## Sb3Te (021) [No. 63]
r2SCAN+rVV10 results
vacuum work function: 4.52 eV

## Au3HfTe4 [P-43m]
r2SCAN meta-GGA results
net magnetic moment μ: 0.00 μB per atom

## Sr3Cu2O5 [No. 71]
r2SCAN meta-GGA results
heat of formation: -2.16 eV/atom

## Ti2Ge [I4/mcm], (101) surface
r2SCAN meta-GGA results
remark: on (101), nearest to Ti
energy barrier for H2O dissociation from the molecularly adsorbed state (r²SCAN): 0.23 eV
r2SCAN TS energy for H2O dissociation relative to the gas-phase molecule and clean surface: -0.923 eV
dissociative chemisorption energy of H2O with fragments on neighbouring sites at the r²SCAN level: -2.75 eV

## 1T-VSe2 (0001) [No. 164], slab: large
RPBE results
RPBE ΔE_ads(*H): 0.45 eV

## TaV2F [Cmcm], no spin
r2SCAN meta-GGA results
V/N: 14.1 Å3/atom

## KCaBr3 [No. 62]
HSE06 hybrid DFT results
computed minimum direct band gap: 5.90 eV

## HoNiAl4 [No. 63]
r2SCAN meta-GGA results
V/N: 16.9 Å3/atom

## Pb2MgTeO6 [No. 225]
DD-r2SCANH with spin-orbit coupling results
computed E_gap: 4.48 eV

## CaRhZn2 [No. 62], neutral Zn-site vacancy
r2SCAN meta-GGA results
change in net magnetic moment per vacancy: 0.00 μ_B

## Ca4RuO6 (11-20) [No. 167]
r2SCAN meta-GGA results
remark: on (11−20), C next to Ca, H to Ca and O
energy barrier for CH4 dissociation from the molecularly adsorbed state (r²SCAN): 1.00 eV
dissociative adsorption barrier of gas-phase CH4 (r2SCAN): 0.798 eV
r2SCAN TS energy for CH4 dissociation relative to the gas-phase molecule and clean surface: 0.80 eV

## HfNbSi [No. 139]
r2SCAN meta-GGA results
net magnetic moment μ: 0.00 μB per atom

## Hf3ZrO8 [No. 2]
HSE06 hybrid DFT results
computed minimum direct band gap: 5.58 eV
computed E_gap with SO coupling: 5.51 eV

## Pd13Al2 (010) [No. 12]
r2SCAN meta-GGA results
vacuum work function: 4.91 eV

## Ti3Se [No. 63], F interstitial
r2SCAN meta-GGA results
F–host binding energy for a single guest atom: 3.06 eV
volume change on inserting one F atom: 4.2 Å3
ΔM_tot of the cell on adding one F atom: 0.00 μ_B

## TbZnPO (0001) [No. 166]
r2SCAN+rVV10 results
remark: 4f levels left out
electron affinity χ from a semilocal functional: 2.91 eV
E_vac − E_VBM (semilocal DFT): 4.44 eV

## Hf8C3N4 [No. 12]
r2SCAN meta-GGA results
V/N: 12.7 Å3/atom

## MgSb2 [Immm]
r2SCAN+rVV10 results
incompressibility: 57 GPa

## TbFe4Al8 (111) [No. 139]
r2SCAN meta-GGA results
surface energy: 1.79 J/m^2

## CaZrPd2 [Fm-3m]
r2SCAN meta-GGA results
shear modulus of elasticity: 32 GPa
elastic modulus (E): 87 GPa

## Sm2O3 [No. 12]
r2SCAN meta-GGA results
V/N: 14.9 Å3/atom
expt.: volume 14.97 Å³/atom (diffraction)

## ZnBeTe2 [No. 115]
HSE06 hybrid DFT results
V/N: 25.6 Å3/atom

## Hf3TaN4 [No. 221]
r2SCAN meta-GGA results
shear modulus of elasticity: 158 GPa
elastic modulus (E): 404 GPa

## Y3HfGa12 [No. 123]
r2SCAN meta-GGA results
shear modulus of elasticity: 40 GPa
elastic modulus (E): 103 GPa